formula; space group; case; functional; remark; result; measured
Cu2TiAs2; P-3m1; -; PBEsol; -; bulk modulus B 124 GPa; -
tetragonal AlZr2; I4/mcm; under uniaxial strain of +3% in the [100] direction; WC; -; average DOS within approximately ±0.2 eV of the Fermi level 1.211 states/eV per atom; -
triclinic potassium tribromide; P-1; -; PET-OMAD-S (machine-learned potential); -; E_f -1.05 eV per atom; -
cubic Ag5La; F-43m; -; vdW-DF-cx; without LO-TO splitting; top zone-centre optical mode 265 cm-1; -
tetragonal ZnBeS2; P-4m2; -; PBEsol+D3(BJ); -; "elastic stiffness c13 72.16 GPa; elastic stiffness c33 138.5 GPa; elastic stiffness c44 61.80 GPa; VRH Poisson's ratio 0.282; longitudinal sound velocity vl (polycrystalline) 6.597 km/s; vt (polycrystal) 3.636 km/s"; -
ZnCd2HgS3Se; Pm; -; LDA; doubtful: it includes the strain energy of another functional's geometry; Cd3HgS3Se–Zn3HgS3Se mixing energy (Amm2 endmembers as reference) 14.62 meV per atom; -
B19 PtTi; -; under uniaxial strain of +1.5% in the [001] direction; LAK; -; atomic volume 15.9 Å^3/atom; unstrained PtTi (Pm-3m): volume 16.26 Å³/atom (diffraction)
RbSi; P-62m; -; GW (G0W0@PBEsol); -; calculated minimum direct band gap 2.456 eV; -
tetragonal Cu2KAs2; I4/mmm; -; PBEsol; -; atomic volume 18.3 Å^3/atom; -
rhombohedral SnCdLi2Br6; R3; (10-10) in-plane biaxial strain of -0.75%; PBEsol; -; lowest Γ-point phonon frequency excluding acoustic modes (imaginary reported as negative) 51.64 cm-1; -
Zr2MoC2N; P-3m1; -; PBEsol; -; "average DOS within approximately ±0.2 eV of the Fermi level 0.367 states/eV per atom; arithmetic mean of the Voigt and Reuss shear moduli 177.8 GPa; Young's modulus E in the Hill approximation 440.2 GPa; elastic stiffness c11 491.0 GPa; elastic stiffness c12 147.6 GPa; elastic stiffness c13 189.9 GPa"; -
tetragonal ordered Cd0.6Mg0.4Se0.2Te0.8; I-4m2; -; r2SCAN; -; directional harmonic mean hole mass ⟨1/mh*⟩⁻¹ 0.341 mₑ; -
orthorhombic W3V5; Cmmm; -; HSE06; -; average DOS within approximately ±0.2 eV of the Fermi level 0.961 states/eV per atom; -
Cd6S4TeSe; Cm; -; PBEsol+D3(BJ); doubtful: it includes the strain energy of another functional's geometry; Cd3S2Se–Cd3S2Te mixing energy (Cmc21 endmembers as reference) 2.490 meV per atom; -
tetragonal Sn3Ge2C; I-4m2; -; rev-vdW-DF2; -; bulk modulus B 55 GPa; -
monoclinic SnRbCsBrCl3I2; C2; -; PBEsol; -; electron effective mass m* 0.46 mₑ; -